Simulation summary

PBEsol+DMFT run on Fe-Co-Pd compound Fe5Co2Pd [I-4m2], under biaxial strain of +1.5% in the (001) plane finished: theoretical band gap = 0.00 eV
HISS+SOC run on BiAsS3 [R3m] finished: theoretical band gap = 1.30 eV
r2SCAN run on Ag-Cu compound AgCu7 [P-6m2], at p = 12 GPa finished: theoretical band gap = 0.00 eV
PBEsol run on B2 CdTe finished: theoretical band gap = 0.00 eV [experiment: CdTe (phase not stated): band gap 1.44 eV (298 K, one of two polymorphs)]
HSE06 run on Y-Pd-Cu-Zn compound Y4PdCu2Zn [R-3m] finished: theoretical band gap = 0.00 eV
r2SCAN+rVV10 run on SnClI [Pnma], uniaxial strain ∥ [010]: +1%, transverse dimensions constant finished: theoretical band gap = 2.68 eV
GW (G₀W₀@r2SCAN) run on lanthanum manganese aluminum sulfide (La3MnAlS7) [P6_3], FM spin arrangement finished: theoretical band gap = 3.01 eV
HSE06 run on Sb4GaAs5 [I-4], lattice fixed to that of In4GaAs5 finished: theoretical band gap = 0.00 eV
HSE06 run on Zr4Ni4Si3Ge [Pm] finished: theoretical band gap = 0.00 eV
HISS run on MoMnFeGa [P-43m] finished: theoretical band gap = 0.30 eV
PBEsol+DMFT run on C10H8Br2F2Sb2Pd [P-1] finished: theoretical band gap = 0.00 eV
M11 run on Cs2KRbMg2Cd2Sb4 [Fmm2] finished: theoretical band gap = 4.81 eV
r2SCAN+rVV10 run on HfSnSeTe3 [Pm] finished: theoretical band gap = 0.00 eV
MS-PBEl run on H4NiO2F2 [C2/m] finished: theoretical band gap = 2.97 eV
optB88-vdW run on Mo3S5Se [R3], lattice fixed to that of Sn3S5Se finished: theoretical band gap = 0.27 eV
rVV10 run on fcc Ar, at p = 1.5 GPa finished: theoretical band gap = 8.57 eV [experiment: Ar (Fm-3m) at ambient pressure: band gap 14.16 eV (limit of the j=3/2 exciton series)]